Calculated properties

Crystal; Symmetry; System; Functional; Remark; Result; experiment
Al3As2Sb; Imm2, No. 44; -; DFT (r2SCAN); -; mean electron effective mass 0.34 electron masses; -
SnHgCO; R3m, No. 160; -; PBE+D3; without LO-TO splitting; highest zone-center phonon frequency 582 cm⁻¹; -
wurtzite gallium nitride; -; (0001)-plane biaxial strain: +1.5%, cell clamped out of plane; PBE+D3(BJ); -; "mean electronic relative permittivity 6.193; long-wavelength refractive index (mean over directions) 2.489"; unstrained GaN (wurtzite, P63mc): electronic permittivity 5.4, refractive index 2.4 (at 555 nm, 300 K)
Ag2CaNI; P4/mmm; on the lattice of Na2CaNI; DFT (PBE); -; density of states at the Fermi level 0.081 states/eV per atom; -
Ge13Si; R3m, No. 160; -; DFT (r2SCAN); -; volume 22.6 Å³ per atom; -
AuNaSe; P4/nmm, No. 129; -; DFT (PBE); -; calculated band gap 0.00 eV; -
LiAsCr4O8; Imm2, No. 44; -; SevenNet-0 (machine-learned potential); doubtful; bulk modulus 135 GPa; -
As2Sb2Se3Te3; Cm, No. 8; at a pressure of 4.5 GPa; MACE-MPA-0+D3(BJ) (machine-learned potential); -; volume 24.5 Å³ per atom; -
GaInPAs; R3m, No. 160; (0001) plane strained biaxially by +1.5%; DFT (LDA); -; calculated smallest direct gap 0.309 eV; -
CoRuB; Fmmm, No. 69; -; PET-OMat-S (machine-learned potential); without LO-TO splitting; highest zone-center phonon frequency 519 cm⁻¹; -
GeSiO4; Pnc2; -; PET-MAD-S 1.6 (machine-learned potential); -; volume 8.4 Å³ per atom; -
Ga2PN; Ima2, No. 46; ordered Ima2 structure; MACE-MPA-0 (machine-learned potential); -; energy relative to the P-4m2 order 8.889 meV/atom; -
NbTaAsP; Cm, No. 8; (010) plane strained biaxially by -1.5%; DFT (PBE); -; "longest distance from As to its first shell of neighbours 2.620 Å; strain normal to the (010) plane 1.436 %"; -
Sc2BaSi2; P4mm, No. 99; -; DFT (PBE); -; formation energy -0.36 eV per atom; -
MoWTe4; P-6m2, No. 187; -; PBE0@PBE; -; calculated band gap 1.80 eV; -
ZrOTe; F-43m, No. 216; -; DFT (PBE); -; calculated band gap 0.58 eV; -
NiFe2Mn; C2/m, No. 12; -; DFT (PBEsol); doubtful; "shortest distance from Ni to its first shell of neighbours 2.429 Å; longest distance from Ni to its first shell of neighbours 2.465 Å"; -
Li6AsO5Cl; F-43m, No. 216; -; DFT (PBE); -; mean electron effective mass 0.57 electron masses; -
AlScCu2O4; P-3m1, No. 164; -; hybrid DFT (HSE06); -; calculated band gap 3.28 eV; -
RbMgBi; P4/nmm; on the lattice of KMgBi; DFT (PBEsol); -; "elastic constant C13 18.24 GPa; elastic constant C33 42.26 GPa; elastic constant C44 7.53 GPa; Poisson's ratio (Hill average) 0.297; longitudinal speed of sound in a polycrystal 2.897 km/s; transverse speed of sound in a polycrystal 1.558 km/s"; -
MoTaN2; P-6m2, No. 187; -; DFT (PBEsol); -; "density of states within about 0.2 eV of the Fermi level 0.522 states/eV per atom; mean Fermi velocity 3.540 10⁵ m/s"; -
NbHfPb2S6; Pmm2, No. 25; -; PET-OMat-S (machine-learned potential); -; lowest optical phonon at the zone centre (negative if imaginary) 17.09 cm⁻¹; -
CuK2As; Cmcm, No. 63; (001) plane strained biaxially by -0.75%; PET-OMAD-S (machine-learned potential); -; volume 26.8 Å³ per atom; -
InGa2PBi2; I-4m2, No. 119; -; DFT (LDA); -; density of states within about 0.2 eV of the Fermi level 0.167 states/eV per atom; -
Cs2AgLaCl6; Fm-3m; -; revPBE; -; calculated smallest direct gap 3.609 eV; -
Lu2Zr3Al3; Amm2; -; DFT (PBE); -; volume 21.9 Å³ per atom; -
InSc2YN4; C2/m, No. 12; -; DFT (PBEsol); -; volume 12.3 Å³ per atom; -
barium antimonate (BaSb2O6); P-31m, No. 162; (0001) plane strained biaxially by +2.4%; PW91; -; lowest optical phonon at the zone centre (negative if imaginary) 86.92 cm⁻¹; -
Al3Pt2; P-3m1, No. 164; at a pressure of 8 GPa; DFT (PBE); -; resistivity times mean free path, ρλ (along c) 27.23 10⁻¹⁶ Ω m²; -
CsCl-type ZnY; -; -; DFT (r2SCAN); -; "density of states within about 0.2 eV of the Fermi level 0.896 states/eV per atom; mean Fermi velocity 3.899 10⁵ m/s; shear modulus (Hill average) 38.85 GPa; Young's modulus (Hill average) 97.38 GPa; elastic constant C11 101.1 GPa; elastic constant C12 48.07 GPa"; C11 94 GPa, C12 46.5 GPa (single crystal, single-crystal measurement)
hafnon (hafnium silicate); -; +2.25% shear deformation between [100] and [001]; optB88-vdW; -; "energy relative to the unstrained cell 1.956 meV/atom; shear stress 2.582 GPa"; -
SnGe7Si4; P3m1, No. 156; -; DFT (LDA); -; formation energy 0.07 eV per atom; -